MACE-MPA-0 (machine-learned potential) run on cubic MoTlF6 in Fm-3m finished: volume = 29.3 Å³ per atom
rVV10 run on 3R-Ta2CS2 in R-3m finished: density of states within about 0.2 eV of the Fermi level = 0.286 states/eV per atom
SCAN+rVV10 run on monoclinic RbAuCl4 in C2/c (remark: doubtful: it includes the strain energy of another functional's geometry) finished: formation energy = -1.19 eV per atom [measured: formation enthalpy -614 kJ/mol (isoperibol solution calorimetry)]
DFT-LDA run on perovskite BaSnO3, external pressure of 2 GPa finished: volume = 13.4 Å³ per atom [measured: BaSnO3 (Pm-3m) at ambient pressure: volume 13.87 Å³/atom (diffraction)]
HSE06 hybrid DFT run on tetragonal Ta2Co in I4/mcm finished: calculated band gap = 0.00 eV [measured: band gap 0 eV (C16, a metal, no gap)]
r2SCAN+SOC run on hexagonal MnS2 in P6_3mc, all spins aligned parallel (remark: doubtful: the gap is so narrow that the bands may be crossed or inverted) finished: calculated band gap = 0.14 eV [measured: MnS2 (Pa-3): band gap 2.0 eV (approximate value quoted from Zhou et al.)]
HSE06 hybrid DFT run on La10Ag8ZnCu in I4/mmm finished: calculated band gap = 0.00 eV
rev-vdW-DF2 run on C3NH5Br, sheet finished: ionization potential = 6.75 eV
HSE06 hybrid DFT run on monoclinic Sb2AsTe in C2/m, +1.5% [010]/[100] shear strain finished: density of states within about 0.4 eV of the Fermi level = 0.504 states/eV per atom, energy relative to the unstrained cell = 0.604 meV/atom, shear stress = 0.388 GPa
SevenNet-0 (machine-learned potential) run on monoclinic Fe5Ni4Si3 in C2/m (remark: doubtful: it relaxed to a cell whose proportions differ from the given one's by over 8%) finished: volume = 10.9 Å³ per atom
HSEsol+SOC run on Bi-IV in Cmce, -2.25% biaxial strain in the (010) plane finished: calculated band gap = 0.00 eV [measured: Bi (phase not stated): band gap 0.8 eV (monolayer, planar honeycomb bonded to SiC(0001), topologically nontrivial gap)]
DFT (PBEsol) run on ZnAl2S2TeSe in P1 finished: mean electron effective mass = 0.26 electron masses
MACE-MPA-0 (machine-learned potential) run on Sc8MnCu2 in C2/m (remark: without LO-TO splitting) finished: highest zone-center phonon frequency = 222 cm⁻¹
SCAN run on triclinic KHSO3 in P-1 (remark: doubtful: it includes the strain energy of another functional's geometry) finished: formation energy = -1.59 eV per atom
HSE06 hybrid DFT run on monoclinic MnNiV2O7 in C2, uniaxial ε_[001] = -4.5%, ε_⊥ = 0 (remark: not the ground state; doubtful: it relaxed to a cell whose proportions differ from the given one's by over 8%) finished: largest spin moment on one atom = 4.320 μB, energy relative to the unstrained cell = 13.24 meV/atom, uniaxial stress, positive in tension = -7.791 GPa
HSE06 hybrid DFT run on monoclinic Zn3Hg5S8 in Pm finished: calculated band gap = 1.21 eV
r2SCAN meta-GGA run on orthorhombic Mo2C, +1.5% biaxial strain in (100), no Poisson relaxation (remark: doubtful) finished: energy relative to the unstrained cell = 11.38 meV/atom
EAM (force field) run on tetragonal Ti3Mo4 in I4/mmm finished: shear modulus (Hill average) = 86.05 GPa, Young's modulus (Hill average) = 223.6 GPa, elastic constant C11 = 299.8 GPa, elastic constant C12 = 141.9 GPa, elastic constant C13 = 140.5 GPa, elastic constant C33 = 238.5 GPa
MVS run on monoclinic Pd3Co2In2 in C2/m (remark: doubtful: the average over energy may be far from the value at the Fermi level itself, and can even change the other way) finished: density of states within about 0.2 eV of the Fermi level = 0.756 states/eV per atom
PBEsol+DMFT run on monoclinic Ni5Si in C2/m, keeping the Cu5Si lattice finished: calculated band gap = 0.00 eV
DD-PBE0 run on hexagonal Sb2Si3S9 in P6_3/m, +2% (0001) biaxial strain finished: calculated band gap = 2.89 eV
HSE06 hybrid DFT run on Ca4Ti3O10 in I4/mmm, at 20 GPa finished: calculated band gap = 3.51 eV
DFT (PBEsol) run on rhombohedral CoFe3 in R-3m finished: formation energy = 0.00 eV per atom
HSE06 hybrid DFT run on beta-USi2 in P6/mmm, +1% biaxial strain in the (10-10) plane finished: calculated band gap = 0.00 eV
rev-vdW-DF2 run on 3R-TaS2, +0.5% [1-100] uniaxial strain finished: volume = 19.4 Å³ per atom [measured: unstrained TaS2 (Fmm2): volume 35.06 Å³/atom (diffraction)]
DFT-LDA run on tetragonal CoNi2Ga in P4/mmm (remark: without LO-TO splitting) finished: highest zone-center phonon frequency = 296 cm⁻¹
LDA+SOC run on Sn2PtS6 in P-3m1 finished: calculated smallest direct gap = 1.485 eV
DFT-LDA run on Li2MgSnTe4 in I-4 finished: formation energy = -0.61 eV per atom
r2SCAN meta-GGA run on orthorhombic Cr2OTeBr2 in Pmmn, external pressure of 1 GPa finished: density of states within about 0.4 eV of the Fermi level = 0.416 states/eV per atom, spin polarisation near the Fermi level = 83.65 %, largest spin moment on one atom = 3.270 μB
r2SCAN+D3(BJ) run on triclinic C6H11NS5 in P1 finished: bulk modulus = 11 GPa
DFT (PBEsol) run on orthorhombic TiV4Mo in Cmmm finished: bulk modulus = 190 GPa
SevenNet-0 (machine-learned potential) run on rhombohedral Tl3TeO3F3 in R3 (remark: doubtful: it relaxed to a cell whose proportions differ from the given one's by over 8%; without LO-TO splitting) finished: highest zone-center phonon frequency = 686 cm⁻¹